TiSn4O10 (space group P-1) | DFT (r2SCAN) | atomic volume: 11.8 Å³ per atom
La6FePb2 (space group Fm-3m) | DFT (r2SCAN) | atomic volume: 31.6 Å³ per atom
InPrTe2 (space group R-3m, #166) | r2SCAN+rVV10 | atomic volume: 35.3 Å³ per atom
Zr2Si (space group I4/mcm, #140) | DFT (r2SCAN) | atomic volume: 19.4 Å³ per atom [experimental value: volume 19.39 Å³/atom (diffraction)]
CoLaN3 (space group C2/m, #12) | DFT (r2SCAN) | atomic volume: 15.7 Å³ per atom
Ag2IrSc3 (space group Cmmm, #65) | DFT (r2SCAN) | atomic volume: 18.7 Å³ per atom
Pt4Ba8K (space group C2/m, #12) | DFT (r2SCAN) | atomic volume: 46.8 Å³ per atom
ZrO2 (space group P21/m, #11) | DFT (r2SCAN) | atomic volume: 11.8 Å³ per atom [experimental value: ZrO2 (P21/c): volume 11.72 Å³/atom (diffraction)]
YCuOSe (space group P4/nmm) | hybrid DFT (HSE06) | atomic volume: 16.5 Å³ per atom
Cs3TaO8 (space group I-42m, #121) | hybrid DFT (HSE06) | atomic volume: 19.7 Å³ per atom
AlY3N (space group Pm-3m, #221) | DFT (r2SCAN) | atomic volume: 21.7 Å³ per atom
Zn5Ca (space group P6/mmm, #191) | DFT (r2SCAN) | atomic volume: 17.0 Å³ per atom
Ga3IrY3 (space group C2/m, #12) | DFT (r2SCAN) | atomic volume: 21.9 Å³ per atom
SrTl2Se2 (space group R-3m, #166) | DFT (r2SCAN) | atomic volume: 32.6 Å³ per atom
tetragonal SnZnNa2S4 | DFT (r2SCAN) | atomic volume: 24.5 Å³ per atom
W2O3I4 (space group C2/m, #12) | r2SCAN+D4 | atomic volume: 26.8 Å³ per atom